DFT results

BaSr3Pt4Te4 [C2/m], -0.5% uniaxial strain along [010]
functional: DFT-r2SCAN
mean atomic volume: 27.2 A^3/atom

Ba3NbFe2S9 [P-3m1], at 1 GPa
functional: DFT-PBEsol
mean atomic volume: 20.4 A^3/atom

rhombohedral Ti2SSeTe2 [R3m]
functional: r2SCAN+rVV10
mean atomic volume: 24.2 A^3/atom

orthorhombic Cr5Si [Cmmm]
functional: DFT-r2SCAN
mean atomic volume: 11.2 A^3/atom

rhombohedral Ge3Bi2Se6 [R3m], under 2 GPa pressure
functional: r2SCAN+rVV10
mean atomic volume: 24.3 A^3/atom

trigonal GeSi5 [P3m1]
functional: PET-OMat-S (machine-learned potential)
mean atomic volume: 20.9 A^3/atom

monoclinic MoSe2 [C2/m], under 1.5 GPa pressure
functional: r2SCAN+rVV10
mean atomic volume: 20.3 A^3/atom

tetragonal ZrSnSi2O8 [I-4], -3% equibiaxial strain in (001)
functional: rigid-ion Morse (force field)
mean atomic volume: 9.7 A^3/atom

rhombohedral AuAg6 [R-3m]
functional: GFN1-xTB (tight binding)
mean atomic volume: 19.2 A^3/atom

K2BaIrO4 [I-4m2], -1% biaxial strain in the (001) plane
functional: DFT-HSE06
mean atomic volume: 17.5 A^3/atom

tetragonal ScSF [P4/nmm]
functional: MS-B86bl
mean atomic volume: 14.1 A^3/atom

Fe3Ni5 [Cmmm]
functional: EAM (force field)
mean atomic volume: 11.2 A^3/atom

rhombohedral NiSbSn [R-3m]
functional: PET-OMAD-S (machine-learned potential)
mean atomic volume: 20.6 A^3/atom

Pb3SnSe4 [C2/m], at 3 GPa
functional: MS0
mean atomic volume: 27.2 A^3/atom

tetragonal TiPt2Al [P4/mmm]
functional: HSE12
mean atomic volume: 14.6 A^3/atom

orthorhombic RhPt3Cu2Al3 [Pmm2]
functional: MACE-MPA-0 (machine-learned potential)
mean atomic volume: 16.6 A^3/atom

A-type Y2O3 [P-3m1]
functional: DFT-r2SCAN
mean atomic volume: 13.5 A^3/atom
experiment: Y2O3 (Ia-3): volume = 14.89 Å³/atom (diffraction)

orthorhombic Cu2HgSnTe4 [Fmm2]
functional: DFT-HSE06
mean atomic volume: 30.4 A^3/atom

hexagonal Nb3VS8 [P-6m2]
functional: r2SCAN+D3(BJ)
mean atomic volume: 18.9 A^3/atom

orthorhombic SrRuO3 [Imma], +1% equibiaxial strain in (010)
functional: DFT-r2SCAN
mean atomic volume: 12.4 A^3/atom
experiment: unstrained SrRuO3 (Pnma): volume = 12.08 Å³/atom (diffraction)

cubic Mg6WO8 [Fm-3m]
functional: DFT-PBEsol
mean atomic volume: 10.2 A^3/atom

trigonal NbMo3Se7Te [P3m1], +1% equibiaxial strain in (0001)
functional: r2SCAN+D3(BJ)
mean atomic volume: 21.7 A^3/atom

tetragonal Ca5Mn5O13 [P4/m]
functional: DFT-PBEsol
remark: not the ground state
mean atomic volume: 11.1 A^3/atom

tetragonal Ti5Co4Al [P4/mmm], -1% equibiaxial strain in (110)
functional: DFT-PBEsol
mean atomic volume: 13.2 A^3/atom

1T-TiS2, under uniaxial strain of +1% in the [0001] direction
functional: DFT (LDA)
mean atomic volume: 17.4 A^3/atom
experiment: unstrained TiS2 (P-3m1): volume = 19.14 Å³/atom (diffraction)

orthorhombic Co2RhNi2Al5 [Amm2]
functional: DFT-r2SCAN
mean atomic volume: 11.9 A^3/atom

cubic Ag [Im-3m], under 10 GPa pressure
functional: MACE-MPA-0 (machine-learned potential)
mean atomic volume: 16.6 A^3/atom
experiment: Ag (Fm-3m) at ambient pressure: volume = 16.87 Å³/atom (diffraction)

cubic MgScIr4 [F-43m]
functional: DFT (LDA)
mean atomic volume: 15.9 A^3/atom

K2NiF4-type Ca2GeO4 [I4/mmm], +0.5% uniaxial strain along [110]
functional: DFT-r2SCAN
mean atomic volume: 11.7 A^3/atom
experiment: unstrained Ca2GeO4 (Pnma): volume = 14.46 Å³/atom (295 K, diffraction)

beta-Ta2N, under uniaxial strain of +2.4% in the [1-100] direction
functional: HSE12
mean atomic volume: 13.3 A^3/atom

orthorhombic YSCl [Pmmn]
functional: rev-vdW-DF2
mean atomic volume: 26.4 A^3/atom

CrCo2Ge [P4/mmm]
functional: DFT-r2SCAN
mean atomic volume: 11.6 A^3/atom